Computed values

formula; symmetry; method; volume [Å^3/atom]; measured
BrCl5Cs2Pb2; Cm, No. 8; r2SCAN+SOC; 35; -
CdO; Fm-3m; DFT-PBEsol; 13; volume 12.94 Å³/atom (diffraction)
SrCaC2O6; R-3; BLYP; 14; SrCaC2O6 (Pmc21): volume 12.24 Å³/atom (diffraction)
ordered Sr0.5Ca0.5Br2; P2/m, No. 10; r2SCAN+D3(BJ); 35; -